First-principles data

Ga5Rh3Er2 (Ibam) by r²SCAN (remark: 4f moments left out) => net spin moment 0.00 Bohr magnetons per atom
Ba4SnS5 (I4/m) by r2SCAN+rVV10 => net spin moment 0.00 Bohr magnetons per atom
Hg2BeTe3 (Cmc21) by r2SCAN+rVV10 => net spin moment 0.00 Bohr magnetons per atom
antiperovskite Sr3SnO (Pm-3m) by r²SCAN => net spin moment 0.00 Bohr magnetons per atom
InGeTe (R-3m) by rev-vdW-DF2 => net spin moment 0.00 Bohr magnetons per atom
Al3Ga28BiO48 (P1) by r2SCANh => net spin moment 0.00 Bohr magnetons per atom
boron subphosphide (B6P) (R-3m) by r2SCAN+rVV10 => net spin moment 0.00 Bohr magnetons per atom
Zr5Ge4 (Pnma) by r²SCAN => net spin moment 0.00 Bohr magnetons per atom
Al2NpGe (P4/mmm) by r²SCAN => net spin moment 0.00 Bohr magnetons per atom
VNbP (Pnma) by r2SCAN+rVV10 => net spin moment 0.00 Bohr magnetons per atom
gamma-manganese tetraphosphide by r²SCAN => net spin moment 0.00 Bohr magnetons per atom
Zn4Se3S (I-42m) by HSE06 => net spin moment 0.00 Bohr magnetons per atom
InSnO2 (R-3m) by r²SCAN => net spin moment 0.00 Bohr magnetons per atom
PrAuGe (P63mc) by r²SCAN (remark: 4f moments left out) => net spin moment 0.00 Bohr magnetons per atom
Pd8RuSe15 (R3) by r2SCAN+rVV10 => net spin moment 0.00 Bohr magnetons per atom
InScSe3 (Cmc21) by HSE06+D3 => net spin moment 0.00 Bohr magnetons per atom
TcBe35O36 (P3m1) by r²SCAN => net spin moment 0.07 Bohr magnetons per atom
Ge4TeSe3 (Pmn21) by r2SCAN+rVV10 => net spin moment 0.00 Bohr magnetons per atom
Ruddlesden–Popper SRO327 (I4/mmm) by r²SCAN (remark: the magnetic order is undecided) => net spin moment 0.34 Bohr magnetons per atom
Pd4Ca3As4 (Pmmm) by r²SCAN => net spin moment 0.00 Bohr magnetons per atom
NaRu2Ga2C (P4/mmm) by r²SCAN => net spin moment 0.00 Bohr magnetons per atom
Ba3P2 (I-42d) by HSE06 => net spin moment 0.00 Bohr magnetons per atom
BiTl2Ca (P4/mmm) by r2SCAN+rVV10 => net spin moment 0.00 Bohr magnetons per atom
Co2ZrAl (Fm-3m) by r2SCAN+rVV10 => net spin moment 0.00 Bohr magnetons per atom [observed: saturation moment per atom 0.1975 μB]